DFT results

At the MACE-MPA-0 (machine-learned potential) level, Ag3AsLi3P (P3m1, No. 156) shows a V/N of 17.2 A^3/atom.
According to SevenNet-l3i5+D3(BJ) (machine-learned potential), ilmenite-type zinc tin trioxide (R-3, No. 148) has a V/N of 11.7 A^3/atom.
At the PBEsol level, Sr2NbTiO6 (P4/mmm) (+2% uniaxial strain along [001]) shows a V/N of 12.7 A^3/atom.
At the PET-MAD-S 1.6 (machine-learned potential) level, ordered Sc0.8In0.2N (C2/m, No. 12) shows a V/N of 11.6 A^3/atom.
At the MACE-MPA-0 (machine-learned potential) level, CoPdSi4 (I4_1/amd, No. 141) shows a V/N of 14.4 A^3/atom.
At the rVV10 level, WMoSe4 (P-6m2) shows a V/N of 21.4 A^3/atom.
At the PBE level, hexagonal trinickel nitride (under biaxial strain of -1% in the (0001) plane) shows a V/N of 9.8 A^3/atom.
In the lab, unstrained In2O3 (R-3c) shows a volume of 12.61 Å³/atom (diffraction). According to PET-MAD-S 1.6+D3(BJ) (machine-learned potential), diindium trioxide (C2/m, No. 12) (-0.5% [001] uniaxial strain) has a V/N of 13.0 A^3/atom.
When Mg2Ni (P6222) is measured, the volume is 17.25 Å³/atom (diffraction). According to PBEsol, hexagonal Mg2Ni (P6222) has a V/N of 16.6 A^3/atom.
According to SevenNet-0 (machine-learned potential), CFeMn2Sn (P4/mmm, No. 123) (at a pressure of 4 GPa) has a V/N of 11.7 A^3/atom.
At the PBEsol level, MnO8Sr3V (R3m, No. 160) (under biaxial strain of +3% in the (0001) plane) shows a V/N of 14.2 A^3/atom.
As measured, LiNbO2 (P63/mmc) has a volume of 9.66 Å³/atom (diffraction). According to SevenNet-l3i5 (machine-learned potential), lithium niobite (P-6m2, No. 187) has a V/N of 10.3 A^3/atom.
According to PET-OMat-S (machine-learned potential), Fe3Ni2Pt (P3m1, No. 156) has a V/N of 12.3 A^3/atom.
According to PBE, CoPtGeSi (Pm) (-1.5% biaxial strain in the (001) plane) has a V/N of 14.1 A^3/atom.
At the PBEsol level, In2BSb3 (Imm2) shows a V/N of 28.0 A^3/atom.
According to PET-OMat-S+D3(BJ) (machine-learned potential), CuIn5S4Se4 (Cmm2, No. 35) has a V/N of 25.8 A^3/atom.
According to GFN1-xTB (tight binding), AlGa2P3 (I-4m2, No. 119) (under biaxial strain of -1.5% in the (001) plane) has a V/N of 21.8 A^3/atom.
According to r²SCAN, LaYAl2O6 (Imm2) has a V/N of 10.5 A^3/atom.
According to PBE, As7Dy2Fe3Ni9 (P-6, No. 174) has a V/N of 13.9 A^3/atom.
Experimentally, unstrained Nb3Pt (Pm-3n) has a volume of 17.16 Å³/atom (diffraction). According to PBEsol, A15 Nb3Pt (under biaxial strain of -1.5% in the (111) plane) has a V/N of 16.6 A^3/atom.
At the PBEsol level, Co2FeNi (P4/mmm, No. 123) (under biaxial strain of +1% in the (100) plane) shows a V/N of 10.6 A^3/atom.
At the MACE-MPA-0 (machine-learned potential) level, BaAu2PbO4 (C2/m) (+0.75% biaxial strain in the (001) plane) shows a V/N of 20.2 A^3/atom.
At the PET-MAD-S 1.6 (machine-learned potential) level, Br3CaLi (Pm-3m, No. 221) shows a V/N of 35.8 A^3/atom.
At the MACE-MPA-0 (machine-learned potential) level, Ag4O4PbSr (C2, No. 5) shows a V/N of 19.0 A^3/atom.
According to PET-OMAD-S (machine-learned potential), ordered Ta0.5Nb0.5P (P4/mmm, No. 123) has a V/N of 15.8 A^3/atom.
According to PET-OMat-S+D3(BJ) (machine-learned potential), Hf2ZrS6 (R-3) has a V/N of 21.6 A^3/atom.
At the PW91 level, Ba2CuSe3 (P-6, No. 174) shows a V/N of 40.2 A^3/atom.
At the GFN1-xTB (tight binding) level, C3Ti2V (Immm, No. 71) (under biaxial strain of +1% in the (100) plane) shows a V/N of 9.3 A^3/atom.
According to PET-MAD-S 1.6 (machine-learned potential), Ta4CN (P-3) has a V/N of 13.5 A^3/atom.
According to MACE-MPA-0 (machine-learned potential), Sr2ZrRuO6 (I4/m) (+2% uniaxial strain along [001]) has a V/N of 13.6 A^3/atom.
At the LDA level, ordered W0.5Mo0.5Al5 (P312, No. 149) shows a V/N of 14.9 A^3/atom.
At the PET-OMAD-S (machine-learned potential) level, MgZnSi2O6 (R3) shows a V/N of 8.9 A^3/atom.